{"compound": "HgGe2SnTe4", "space_group": "Cmmm", "method": "PET-OMat-S (machine-learned potential)", "volume [Å³ per atom]": 29.1}
{"compound": "Hf3B2", "space_group": "P4/mbm", "method": "DFT (PBEsol)", "volume [Å³ per atom]": 14.2}
{"compound": "TaCo4Al3", "space_group": "P4/mmm", "method": "HSE06 hybrid DFT", "volume [Å³ per atom]": 11.7}
{"compound": "Pd2AsTe", "space_group": "P-6m2", "method": "BLYP", "volume [Å³ per atom]": 21.8}
{"compound": "AlMo5", "space_group": "Cmmm", "system": "+1.5% biaxial strain in the (010) plane", "method": "r2SCAN meta-GGA", "volume [Å³ per atom]": 15.7}
{"compound": "Ru2Sr2CP2", "space_group": "C2/m", "method": "DFT (PBEsol)", "volume [Å³ per atom]": 18.5}
{"compound": "Sc3O", "space_group": "P6_3/mcm", "method": "DFT (PBEsol)", "volume [Å³ per atom]": 17.7}
{"compound": "Mg3Y2Si2", "space_group": "C2/m", "method": "r2SCAN+rVV10", "volume [Å³ per atom]": 21.9}
{"compound": "Sn3Sr4Si", "space_group": "Pmm2", "system": "+3% uniaxial strain along [001]", "method": "DFT (PBEsol)", "volume [Å³ per atom]": 32.6}
{"compound": "Ni3RuCaO8", "space_group": "R-3m", "method": "SevenNet-0 (machine-learned potential)", "volume [Å³ per atom]": 12.5}
{"compound": "PoBiBr", "space_group": "P3m1", "system": "+3% uniaxial strain along [11-20]", "method": "optB88-vdW", "volume [Å³ per atom]": 37.0}
{"compound": "AlRbSbH", "space_group": "P6_3mc", "method": "PET-OMAD-S (machine-learned potential)", "volume [Å³ per atom]": 26.6}
{"compound": "MgScAlHfO6", "space_group": "R3", "method": "MACE-MPA-0 (machine-learned potential)", "volume [Å³ per atom]": 11.0}
{"compound": "Ba3GeAlSn2", "space_group": "Imm2", "system": "-3% uniaxial strain along [100]", "method": "r2SCAN meta-GGA", "volume [Å³ per atom]": 34.5}
{"compound": "LiO2Cl", "space_group": "P42/ncm", "expt.": "volume 14.35 Å³/atom (293 K, diffraction)", "method": "rev-vdW-DF2", "volume [Å³ per atom]": 14.0}
{"compound": "Si3GeC4", "space_group": "Amm2", "method": "DFT (PBEsol)", "volume [Å³ per atom]": 11.2}
{"compound": "hexagonal GaTe", "space_group": "P63/mmc", "system": "at 4 GPa", "expt.": "GaTe (C2/m) at ambient pressure: volume 29.94 Å³/atom (diffraction)", "method": "r2SCAN+D3(BJ)", "volume [Å³ per atom]": 27.2}
{"compound": "AuSr2AsO6", "space_group": "C2/m", "method": "r2SCAN meta-GGA", "volume [Å³ per atom]": 13.2}
{"compound": "Hf2TiO5", "space_group": "Cmc21", "system": "at 6 GPa", "method": "DFT (PBEsol)", "remark": "doubtful: it relaxed to a cell whose proportions differ from the given one's by over 8%", "volume [Å³ per atom]": 12.4}
{"compound": "Au3Cr", "space_group": "I4/mmm", "method": "DFT (PBEsol)", "volume [Å³ per atom]": 16.4}
{"compound": "GaAlRu4La4", "space_group": "C2", "method": "r2SCAN meta-GGA", "volume [Å³ per atom]": 22.2}
{"compound": "PbGeO4", "space_group": "Cmmm", "method": "r2SCAN meta-GGA", "volume [Å³ per atom]": 11.6}
{"compound": "Hg2Cd2S2SeTe", "space_group": "Amm2", "method": "DFT (PBEsol)", "volume [Å³ per atom]": 28.2}
{"compound": "Nb9Ta", "space_group": "P4/mmm", "method": "GFN1-xTB (tight binding)", "volume [Å³ per atom]": 18.8}